DFT results

cubic MgCu₃O₄ (space group P4̄3m) was studied in DFT (PBE), where its volume equals 12 Å³ per atom. GeBi4Te7 (space group P-3m1) (-3% biaxial strain in the (0001) plane) was studied in rev-vdW-DF2, where its volume equals 33 Å³ per atom. Within DFT-LDA, InP (space group R-3m) is found to have a volume of 25 Å³ per atom. Experimentally, InP (F-43m) has a volume of 25.03 Å³/atom (diffraction). Within Stillinger-Weber (force field), Hg4ZnTe5 (space group I-4m2) is found to have a volume of 33 Å³ per atom. AlB2-type MgB2 (space group P6/mmm) was studied in revPBE, where its volume equals 10 Å³ per atom. In the lab, it shows a volume of 9.68 Å³/atom (diffraction). AgFeVO4 (space group Imma) was studied in PBE+U, where its volume equals 12 Å³ per atom. Within WC, rhombohedral CoAg (space group R3̄m) (↑↓↑↓ spin stacking of (112̄0) planes) is found to have a volume of 14 Å³ per atom. antiperovskite Fe3GaN (space group Pm-3m) was studied in DFT (PBE), where its volume equals 11 Å³ per atom. Within SevenNet-0 (machine-learned potential), monoclinic TiIr₃O₈ (space group P2/m) (+1% uniaxial strain parallel to [001]) is found to have a volume of 11 Å³ per atom. Within PET-OMat-S (machine-learned potential), TaGa3 (space group I4/mmm) is found to have a volume of 16 Å³ per atom. In the lab, it shows a volume of 16.05 Å³/atom (diffraction). rhombohedral AlIn₃O₆ (space group R3) (-0.8% equibiaxial strain in (112̄0)) was studied in DFT (PBE), where its volume equals 12 Å³ per atom. orthorhombic Pb₂TeS (space group Fmmm) (external pressure of 4 GPa) was studied in DFT (PBEsol), where its volume equals 26 Å³ per atom. cubic NaScPd₆O₈ (space group Pm3̄) was studied in LAK, where its volume equals 12 Å³ per atom. VNiSi (space group F-43m) was studied in PET-OMat-S (machine-learned potential), where its volume equals 14 Å³ per atom. CsLaNb2O7 (space group P4/mmm) (+1% uniaxial strain along [100]) was studied in PET-MAD-S 1.6 (machine-learned potential), where its volume equals 16 Å³ per atom. When unstrained CsLaNb2O7 (P4/mmm) is measured, the volume is 15.49 Å³/atom (296 K, diffraction). tetragonal HgZnSSe (space group P4/mmm) was studied in DFT (PBEsol), where its volume equals 20 Å³ per atom. Within PET-MAD-S 1.6 (machine-learned potential), AuScTe2 (space group P4/mmm) is found to have a volume of 23 Å³ per atom. Within Stillinger-Weber (force field), rhombohedral Hg₄ZnSe₅ (space group R3m) (-2% uniaxial strain parallel to [0001]) is found to have a volume of 27 Å³ per atom. Mg3Zn4O7 (space group R3m) was studied in DFT (PBE), where its volume equals 12 Å³ per atom. orthorhombic CoNiGeSi (space group Pmc2₁) (-2% uniaxial strain parallel to [001]) was studied in DFT (PBEsol), where its volume equals 12 Å³ per atom. Within DFT (PBE), wurtzite ZnSe is found to have a volume of 24 Å³ per atom. Measurements on it find a volume of 22.39 Å³/atom (diffraction). rhombohedral In₄GaPAs₄ (space group R3m) (+2.4% uniaxial strain parallel to [0001]) was studied in DFT (PBEsol), where its volume equals 27 Å³ per atom. Within PBE+D3(BJ), Si2CO2 (space group I-4m2) is found to have a volume of 11 Å³ per atom. trigonal Nb₂C (space group P3̄m1) was studied in PET-OMat-S (machine-learned potential), where its volume equals 14 Å³ per atom. monoclinic PbSi₅Ge₄C₂ (space group Cm) (+1% equibiaxial strain in (001)) was studied in PET-OMat-S (machine-learned potential), where its volume equals 19 Å³ per atom. Within PET-OMat-S (machine-learned potential), tetragonal AgNa₂N (space group P4/mmm) is found to have a volume of 24 Å³ per atom. tetragonal Mg₃ZnO₄ (space group P4/mmm) was studied in PBE+D3, where its volume equals 10 Å³ per atom. monoclinic Cu₂H₂OS (space group Pm) was studied in MACE-MPA-0 (machine-learned potential), where its volume equals 12 Å³ per atom. hexagonal close-packed La (+2.4% uniaxial strain parallel to [112̄0]) was studied in BLYP, where its volume equals 41 Å³ per atom. In experiments on unstrained La (Fm-3m), the volume is 37.13 Å³/atom (diffraction). Within PBE+U, orthorhombic Ag₂MnFeF₇ (space group Imma) is found to have a volume of 15 Å³ per atom. Within PET-MAD-S 1.6 (machine-learned potential), Sr2ZrTiO6 (space group P4/mmm) is found to have a volume of 13 Å³ per atom. Within DFT (PBEsol), Ta2NbWMo2 (space group Cmm2) (+1% biaxial strain in the (100) plane) is found to have a volume of 17 Å³ per atom.